{"formula": "rhombohedral BiFeO3", "observed": "a = 5.574, c = 13.858 Å (rhombohedral perovskite, powder, calcined at 860 C, multiphase sample, XRD Rietveld)", "xc": "PBEsol", "lattice parameter along the a axis [Å]": 5.544, "lattice constant c [Å]": 13.649}
{"formula": "almandine (Fe3Al2Si3O12)", "observed": "C44 = 94.4 GPa (almandine garnet, single crystal, 293 K, natural garnet)", "xc": "HSEsol", "C33 [GPa]": 320, "C44 [GPa]": 84.0, "C66 [GPa]": 84.0}
{"formula": "YNiSi3", "sg": "Cmmm, #65", "observed": "YNiSi3 (Amm2): volume = 16.59 Å³/atom (diffraction)", "xc": "r2SCAN", "atomic volume [Å³ per atom]": 16.2}
{"formula": "UN", "sg": "Fm-3m", "observed": "formation enthalpy = -294.6 kJ/mol (298 K)", "xc": "B3LYP", "formation energy [eV per atom]": -1.71}
{"formula": "triclinic TlSbS2", "observed": "band gap = 1.56 eV (300 K, indirect, reflectivity)", "xc": "revPBE+D3", "remark": "D3 may have made this false", "calculated electronic band gap [eV]": 1.45}
{"formula": "argyrodite Ag8GeS6", "observed": "formation enthalpy = -287.9 kJ/mol (powder, 298 K, EMF with Ag4RbI5 solid electrolyte)", "xc": "r2SCAN+rVV10", "formation energy [eV per atom]": -0.22}
{"formula": "scheelite-type LiLuF4", "observed": "a = 5.132, c = 10.59 Å (scheelite type)", "xc": "r2SCANh", "lattice parameter along the a axis [Å]": 5.100, "lattice constant c [Å]": 10.501}
{"formula": "zinc blende BN", "observed": "band gap = 6.4 eV (zincblende, 300 K, indirect)", "xc": "PBE0", "calculated electronic band gap [eV]": 6.57}
{"formula": "GdB6", "sg": "Pm-3m, #221", "observed": "bulk modulus = 190 GPa (single crystal, 298 K, X-ray compression)", "xc": "vdW-DF3-opt2", "B_0 [GPa]": 173}
{"formula": "B1 NaCl", "observed": "formation enthalpy = -411.15 kJ/mol (halite, 298 K)", "xc": "revPBE+D3", "formation energy [eV per atom]": -2.02}
{"formula": "NiSO4", "sg": "Cmcm, #63", "observed": "volume = 10.68 Å³/atom (diffraction)", "xc": "r2SCANh", "atomic volume [Å³ per atom]": 10.6}
{"formula": "CsHoZnTe3", "sg": "Cmcm, #63", "observed": "a = 4.376, b = 16.721, c = 11.582 Å (153 K, X-ray diffraction, on the paper's own axes)", "xc": "optB88-vdW", "lattice parameter along the a axis [Å]": 4.400, "cell length b [Å]": 16.751, "lattice constant c [Å]": 11.635}
{"formula": "baryte (BaSO4)", "observed": "refractive index = 1.637 (single value), size of the birefringence = 0.012 (baryte, single crystal, at 589 nm)", "xc": "revPBE+D3", "remark": "of the electrons alone, at long wavelengths", "refractive index n": 1.68, "optical anisotropy Δn": 0.0143}
{"formula": "Tl2TeI6", "sg": "P21/c", "observed": "optical gap = 1.47 eV (optical)", "xc": "B3LYP", "remark": "it relaxed far from the starting structure", "calculated lowest direct bandgap [eV]": 2.92}
{"formula": "BaSnS2", "sg": "P2_1/c, #14", "xc": "r2SCANh", "formation energy [eV per atom]": -1.53}
{"formula": "PtSe2", "sg": "P-3m1, #164", "xc": "optB86b-vdW", "formation energy [eV per atom]": -0.38}
{"formula": "pyrite-type PtAs2", "observed": "Debye temperature = 325 K (approximate)", "xc": "HSE06+D3", "Debye temperature [K]": 406}
{"formula": "B2 RuAl", "sg": "Pm-3m", "observed": "shear modulus = 106 GPa (polycrystal, experimental column of Table 8), Young's modulus = 271 GPa (polycrystal, experimental column of Table 8), Poisson's ratio = 0.28 (polycrystal, experimental column of Table 8)", "xc": "BEEF-vdW", "shear modulus (isotropic average) [GPa]": 105, "orientation-averaged Young's modulus [GPa]": 268, "ν (polycrystalline)": 0.276, "C11 [GPa]": 311, "C12 [GPa]": 144, "C13 [GPa]": 144}
{"formula": "RbBO2", "sg": "R-3c, #167", "observed": "formation enthalpy = -971 kJ/mol (298 K)", "xc": "BEEF-vdW", "formation energy [eV per atom]": -2.30}
{"formula": "scheelite SrWO4", "sg": "I41/a", "observed": "highest zone-centre phonon = 921 cm⁻¹ (room-temperature Raman scattering)", "xc": "revPBE+D3", "remark": "without LO-TO splitting", "highest optical phonon frequency at Γ [cm⁻¹]": 905}
{"formula": "C", "sg": "Fd-3m, #227", "case": "with r2SCAN cell and atomic positions", "observed": "band gap = 5.4 eV (diamond, 0 K)", "xc": "QSGW", "calculated electronic band gap [eV]": 6.23}
{"formula": "CsSnI3", "sg": "Pnma", "observed": "volume = 43.59 Å³/atom (300 K, diffraction)", "xc": "r2SCAN+rVV10", "remark": "it relaxed far from the starting structure", "atomic volume [Å³ per atom]": 45.5}
{"formula": "MnGa4", "sg": "Im-3m, #229", "observed": "a = 5.596 Å (cubic PtHg4 type, 300 K, powder X-ray diffraction)", "xc": "optB88-vdW", "lattice parameter along the a axis [Å]": 5.607}
{"formula": "BaIn2O4", "sg": "P2_1/c, #14", "xc": "PBE0", "lattice parameter along the a axis [Å]": 10.423, "cell length b [Å]": 5.835, "lattice constant c [Å]": 14.467, "∠(a, c) [°]": 110.26}
{"formula": "Zn3P2S8", "sg": "P-4n2, #118", "observed": "a = 7.823, c = 9.053 Å (diffraction)", "xc": "vdW-DF-cx", "lattice parameter along the a axis [Å]": 7.712, "lattice constant c [Å]": 9.084}
{"formula": "Co3S4", "sg": "Fd-3m, #227", "observed": "a = 9.404 Å (linnaeite)", "xc": "vdW-DF3-opt2", "lattice parameter along the a axis [Å]": 9.241}
{"formula": "gamma-CuBr", "observed": "highest zone-centre phonon = 135 cm⁻¹ (77 K, inelastic neutron scattering)", "xc": "optB88-vdW", "remark": "without LO-TO splitting", "highest optical phonon frequency at Γ [cm⁻¹]": 126}
{"formula": "B1 YS", "observed": "bulk modulus = 93 GPa (powder, high-pressure energy-dispersive XRD)", "xc": "r2SCAN0", "B_0 [GPa]": 105}
{"formula": "CrB-type ScSi", "xc": "vdW-DF-cx", "atomic volume [Å³ per atom]": 17.8}
{"formula": "CuH", "sg": "P6_3mc, #186", "xc": "r2SCAN+D3", "shear modulus (isotropic average) [GPa]": 38.2, "orientation-averaged Young's modulus [GPa]": 104, "ν (polycrystalline)": 0.363, "C11 [GPa]": 177, "C12 [GPa]": 102, "C13 [GPa]": 101}
{"formula": "KSi2P3", "sg": "C2/c, #15", "xc": "optB86b-vdW", "lattice parameter along the a axis [Å]": 10.165, "cell length b [Å]": 10.164, "lattice constant c [Å]": 21.013, "∠(a, c) [°]": 96.94}
{"formula": "InCl3", "sg": "C2/m, #12", "observed": "formation enthalpy = -128.5 kcal/mol (298 K)", "xc": "r2SCANh", "formation energy [eV per atom]": -1.41}